Simulation summary

Pt5SSe8Te (P3m1) / GFN1-xTB (tight binding) / mean density of states in a window of roughly ±0.4 eV centred on EF: 0.308 states/eV per atom
Xe (Fm-3m), at a pressure of 4.5 GPa / LDA / reciprocal of the direction-averaged inverse hole effective mass: 0.764 m_e
ZrTi2N3 (I4/mmm), [110] axis strained uniaxially by -2.25% / WC / calculated bandgap energy: 0.0 eV
Fe9CoPt2 (C2/m) / GGA-PBEsol / mean density of states in a window of roughly ±0.4 eV centred on EF: 0.849 states/eV per atom / spin polarisation near the Fermi level: -46.55 % / maximum site-projected spin moment: 2.698 μB
In4BP2As3 (R3m) / SCAN+rVV10 / mean density of states in a window of roughly ±0.2 eV centred on EF: 0.033 states/eV per atom
C12H16Cl2AuN4O2 (P-1) / r2SCAN+D3(BJ) (remark: doubtful: a missing or small moment may come from starting with too little spin, or none) / mean density of states in a window of roughly ±0.4 eV centred on EF: 0.074 states/eV per atom
CeTeF (P63/mmc) / GGA-PBEsol / atomic volume: 22 Å³/atom
wurtzite MgTe (P63mc) / GGA-PBEsol / single-crystal elastic constant C13: 26.25 GPa / single-crystal elastic constant C33: 56.24 GPa / single-crystal elastic constant C44: 9.85 GPa / νH: 0.361 / polycrystalline longitudinal sound velocity: 3.687 km s⁻¹ / shear sound speed (polycrystalline): 1.717 km s⁻¹
PdSn5Sb4 (I4/mmm) / r²SCAN / calculated bandgap energy: 0.0 eV
Ti4SnS10 (C2/m) / B3LYP / calculated bandgap energy: 1.3 eV
CaPd6Bi (Amm2) / r²SCAN / mean density of states in a window of roughly ±0.4 eV centred on EF: 0.435 states/eV per atom / ΔE vs. P4/mmm order: -5.930 meV per atom
Zr2TiTe6 (C2/m) / rev-vdW-DF2 / atomic volume: 29 Å³/atom
Ga5AlN3As3 (P3m1) / PET-OMAD-S (machine-learned potential) / bulk modulus B: 97 GPa
ordered Ta0.5Nb0.5Te4 (P422) / AM05 / atomic volume: 29 Å³/atom
MnFe4Pt3Pd4 (Pmmm) / v2-sregTM (remark: not the ground state) / mean density of states in a window of roughly ±0.4 eV centred on EF: 0.791 states/eV per atom / spin polarisation near the Fermi level: -48.05 % / maximum site-projected spin moment: 3.710 μB
Rh2CoAl2 (I4/mmm) / GGA-PBEsol / calculated bandgap energy: 0.0 eV
Mg2ZrGeO6 (R3) / GGA-PBEsol / static k value: 17
GdScO3 (P63/mmc) / HSE06 / maximum site-projected spin moment: 6.837 μB
AlMo3 (Fm-3m) / EAM (force field) / lowest zone-centre optic mode frequency (negative when imaginary): 182.0 cm-1
Fe7Co2 (P-3m1), +1.5% biaxial strain parallel to (0001), zero out-of-plane strain / GGA-PBEsol / mean density of states in a window of roughly ±0.2 eV centred on EF: 0.576 states/eV per atom / spin polarisation near the Fermi level: 2.69 % / maximum site-projected spin moment: 2.584 μB / direction-averaged in-plane stress σip (positive for tension): 7.111 GPa
LuHfZr2N4 (P2/m) / GGA-PBEsol / bulk modulus B: 253 GPa
Ne (Im-3m), under biaxial strain of +1% in the (001) plane / TASK / conduction-band effective mass: 0.78 m_e; vs observed: unstrained Ne (solid, Fm-3m): electron mass 0.5 m_e (from Wannier series of methyl iodide impurity, impurity absorption spectra)
HfTi3CrC5 (R3m) / GGA-PBEsol / calculated bandgap energy: 0.0 eV
Y4Sb3S (Pmm2), +1.5% biaxial strain in the (100) plane / r²SCAN / maximum distance from Y to its first-shell neighbors: 3.158 angstrom / strain along the (100) plane normal: -1.184 %
WAs4 (C2/c) / SevenNet-0 (machine-learned potential) (remark: doubtful: it relaxed to a cell whose proportions differ from the given one's by over 8%) / isotropic shear modulus μ (Hill approximation): 12.65 GPa / polycrystalline Young's modulus (Hill): 36.30 GPa / νH: 0.435 / polycrystalline longitudinal sound velocity: 3.696 km s⁻¹ / shear sound speed (polycrystalline): 1.254 km s⁻¹ / elastic-constant Debye temperature TD: 156.6 K
BaLaNiRuO6 (I-4) / r²SCAN / maximum site-projected spin moment: 2.062 μB
Hf6CoSe2 (P-62m) / MACE-MPA-0 (machine-learned potential) / isotropic shear modulus μ (Hill approximation): 51.69 GPa / polycrystalline Young's modulus (Hill): 138.0 GPa / single-crystal elastic constant C11: 186.8 GPa / single-crystal elastic constant C12: 107.5 GPa / single-crystal elastic constant C13: 115.7 GPa / single-crystal elastic constant C33: 201.7 GPa
InSbSe2 (R-3m) / LDA / single-crystal elastic constant C44: 42.39 GPa / νH: 0.284 / polycrystalline longitudinal sound velocity: 3.559 km s⁻¹ / shear sound speed (polycrystalline): 1.956 km s⁻¹ / elastic-constant Debye temperature TD: 218.4 K
LiNCO (R3m) / DD-RSH-CAM / calculated bandgap energy: 8.8 eV
S (Pnnm) / rev-vdW-DF2 / atomic volume: 25 Å³/atom; vs observed: volume 26.05 Å³/atom (diffraction)
C15H26O3S (P1), at 0.5 GPa / sX-LDA / calculated lowest direct band-gap energy E_dir: 5.520 eV
HfZrVSe6 (P3m1) / PET-OMat-S (machine-learned potential) (remark: without LO-TO splitting) / top zone-centre optical mode: 197 cm-1